DFT results

monoclinic Sr2TaMoO6 (P21/c, no. 14) by r2SCAN+U -> maximum local magnetic moment 1.67 μB, μ_0M_s 0.00 T, ferromagnetic stabilization energy relative to the lowest competing magnetic order -36 meV per magnetic atom
CrVO4-type TlPO4 by r2SCAN with spin-orbit coupling -> bandgap computed using r2SCAN with SOC 1.45 eV
tetragonal ThSiO4 (I41/amd, no. 141) by r²SCAN -> ΔEf -3.6 eV atom⁻¹ [experiment: formation enthalpy -2144 kJ/mol, or -3.703 eV/atom (powder, 298 K, oxide melt solution calorimetry)]
tetragonal CuAl4As3S2 (I-4m2, no. 119) by HSE -> calculated energy gap 2.1 eV
tetragonal CaTiFe4P4 (P4/mmm, no. 123) by r2SCAN+rVV10 -> ΔEf -0.7 eV atom⁻¹
orthorhombic Ca2RuO3I (Cmcm, no. 63), u: 4.8, double counting: following, kelvin: 600 by PBEsol+DMFT at 600 K with U = 4.8 eV, paramagnetic -> DMFT bandgap Eg in the PM phase 0.4 eV, largest persistent on-site moment along one axis in the paramagnetic DMFT solution 0.9 μB, largest DMFT instantaneous on-site magnetic moment (z component) 1.41 μB
tetragonal CoIBr (I4122, no. 98) by r2SCAN+U+rVV10 -> magnetic moment per atom 0.0 μB per atom
elpasolite K2NaScF6 by r2SCAN0 -> ΔEf -3.7 eV atom⁻¹